First-principles data

chalcopyrite CuInTe2; DFT-r2SCAN; computed smallest valence-to-conduction band gap at the same k-point 0.431 eV; vs observed: band gap = 0.95 eV
trigonal W2SSe3 [P3m1]; DFT-PBE; computed smallest valence-to-conduction band gap at the same k-point 1.299 eV
cubic Ge2HfTiO6 [Fm-3m], lattice parameters set to Sn2HfTiO6 values; DFT-r2SCAN; computed smallest valence-to-conduction band gap at the same k-point 1.959 eV
rhombohedral ScInN2 [R-3m], (0001) plane strained biaxially by -1.6%; HSE03; computed smallest valence-to-conduction band gap at the same k-point 3.689 eV
cubic RbBr [F-43m]; GW (G₀W₀@PBE); computed smallest valence-to-conduction band gap at the same k-point 6.977 eV; vs observed: RbBr (rocksalt, Fm-3m): band gap = 7.4 eV
hexagonal LaCl3 [P6_3/m]; DFT (LDA); computed smallest valence-to-conduction band gap at the same k-point 4.039 eV; vs observed: band gap = 7.0 eV
trigonal Cu2InAlO4 [P-3m1]; DFT-PBE; computed smallest valence-to-conduction band gap at the same k-point 1.282 eV
rhombohedral Li2ZrTeO6 [R3], under biaxial strain of +1.6% in the (0001) plane, other dimensions fixed; PBE0; computed smallest valence-to-conduction band gap at the same k-point 5.476 eV
monoclinic Mg2AlVO6 [Cc]; PBEsol0; computed smallest valence-to-conduction band gap at the same k-point 5.331 eV
monoclinic Mg4Zn3O7 [Cm], under uniaxial strain of -3% in the [001] direction; DFT (LDA); computed smallest valence-to-conduction band gap at the same k-point 2.840 eV
tetragonal SnGeO2 [P4/nmm], (001) plane strained biaxially by -0.75%; HSE06@PBE; computed smallest valence-to-conduction band gap at the same k-point 2.721 eV
trigonal GeY2Sb2Te7 [P3m1], under biaxial strain of +3% in the (0001) plane, other dimensions fixed; HSE06@PBE; computed smallest valence-to-conduction band gap at the same k-point 0.804 eV
rhombohedral SrHfO3 [R3m], under 10 GPa; HSEsol; computed smallest valence-to-conduction band gap at the same k-point 5.610 eV; vs observed: SrHfO3 (Pnma): band gap = 6.1 eV (film, spectroscopic ellipsometry)
Ga2TeSe, 2D sheet; DFT-r2SCAN; computed smallest valence-to-conduction band gap at the same k-point 1.711 eV
alpha-Li3N; GLLB-SC; computed smallest valence-to-conduction band gap at the same k-point 2.751 eV
trigonal Tl2Ga2SSe3 [P3m1]; DFT-HSE06 (remark: doubtful: the step to a band edge, which was taken from another method's bands, may not hold here); computed smallest valence-to-conduction band gap at the same k-point 0.406 eV